With PBEsol, we obtain for Ti6AuIn (space group Pm-3, cubic) (under an applied pressure of 1.5 GPa) (remark: doubtful: the average over energy may be far from the value at the Fermi level itself, and can even change the other way) an average DOS within approximately ±0.2 eV of the Fermi level of 0.985 states/eV per atom.

Calculations on Sc3Sn (space group Pm-3m, cubic) with PBEsol yield a compression modulus of 70 GPa.

With SCAN, we obtain for Rb2TaBr6 (space group Fm-3m, cubic) a calculated band gap of 0.00 eV.

Calculations on Na2ScTiO4 (space group P2/m, monoclinic) with r2SCAN yield a lattice parameter along the a axis of 5.363 angstrom, a cell length b of 3.098 angstrom, a unit cell dimension c of 5.689 angstrom, a ρ_calc of 3.756 g cm⁻³, a mean nearest-neighbor separation of 2.167 angstrom and a conventional unit cell angle β of 108.5 deg.

Calculations on FeB4 (space group Pnnm) with r2SCAN yield a lattice parameter along the a axis of 4.515 angstrom, a cell length b of 5.254 angstrom, a unit cell dimension c of 3.001 angstrom, a ρ_calc of 4.623 g cm⁻³, a mean nearest-neighbor separation of 1.755 angstrom and a shortest Fe–neighbor distance in the first coordination shell of 1.988 angstrom. Measurements on FeB4 (Pnnm) find a = 4.579, b = 5.298, c = 2.999 Å (diffraction, on the paper's own axes).

Calculations on Fe5Co2Ni (space group P4/mmm) with r2SCAN (remark: doubtful: it includes the strain energy of another functional's geometry) yield an enthalpy of formation of -0.12 eV atom⁻¹.

With r2SCAN, we obtain for Mo3Co2Cu3 (space group R32, rhombohedral) (cell parameters taken from Mo3Ir2Cu3) an average DOS within approximately ±0.2 eV of the Fermi level of 0.615 states/eV per atom, a spin polarization around the Fermi energy of -18.26 % and a maximum site-projected spin moment of 1.470 μB.

Calculations on AgAlTiTe4 (space group I-4, tetragonal) (cell parameters taken from AgAlSnTe4) with r2SCAN yield a mean nearest-neighbor separation of 2.661 angstrom and a mean Ti-site bond distance (CN = 4) of 2.634 angstrom.

Calculations on Pt4Mg3Al (space group I4/mmm, tetragonal) with HSE06 yield a compression modulus of 150 GPa.

With r2SCAN, we obtain for AgMnTe2 (space group Cm) a volume per atom of 27.1 Å³ per atom.

Calculations on Hg2ZnTe3 (space group Immm, orthorhombic) (cell parameters taken from Cd2ZnTe3) with LDA yield an average DOS within approximately ±0.2 eV of the Fermi level of 0.548 states/eV per atom.

With LDA, we obtain for CH7F5N6O2S (space group P-1) (at 1 GPa) (remark: doubtful) a direction-averaged hole mass m_h (harmonic mean) of 9.044 m_0.

Calculations on BeCd3S2Se2 (space group R3m, rhombohedral) with LAK (remark: doubtful: it includes the strain energy of another functional's geometry) yield an enthalpy of formation of -0.82 eV atom⁻¹.

With GW (G0W0 from r2SCAN), we obtain for NaSnBr3 (space group P1, triclinic) (Cm ordering, 57% unlike pairs) a calculated band gap of 3.24 eV.

With TM, we obtain for SbSeO (space group I4/mmm, tetragonal) an enthalpy of formation of -0.78 eV atom⁻¹.

Calculations on Mn3GeSn2 (space group P6/mmm, hexagonal) (FM) with TPSS yield an enthalpy of formation of -0.06 eV atom⁻¹.